Within HSEsol, the orthorhombic perovskite bismuth indate (100) surface in No. 33 (11.9 Å thick film) is found to have a CBM depth below vacuum of 3.23 eV.
Mg6Pd2Zn in No. 164 was studied in rev-vdW-DF2, where its theoretical bandgap equals 0.00 eV.
A (001) film of ScZrBi (~8 Å thick, indexed on the ordered crystal's axes) was studied in mTASK, where its work function equals 1.87 eV.
the PdAuAgIn (100) surface in No. 119 (10.4 Å thick film) was studied in r²SCAN+SOC (remark: doubtful: it includes the strain energy of another functional's geometry), where its surface energy per unit area equals 1.04 J m⁻².
TiAgIn in C2/m was studied in DFT (PBEsol), where its cell volume per atom equals 18.0 Å³/atom.
Cu3Sn in P63/mmc was studied in MACE-MPA-0 (machine-learned potential), where its cell volume per atom equals 14.5 Å³/atom. Experimentally, Cu3Sn (Cmcm) has a volume of 14.28 Å³/atom (293 K, diffraction).
SrCa3SiGe in Pm was studied in DFT (PBEsol), where its conduction-band effective mass equals 0.19 m_0.
A neutral Br vacancy in KHBr2 in P63/mmc (32-atom cell, from the pure elements) was studied in PET-OMat-S+D3(BJ) (machine-learned potential), where its defect formation enthalpy ΔH_f equals 3.65 eV.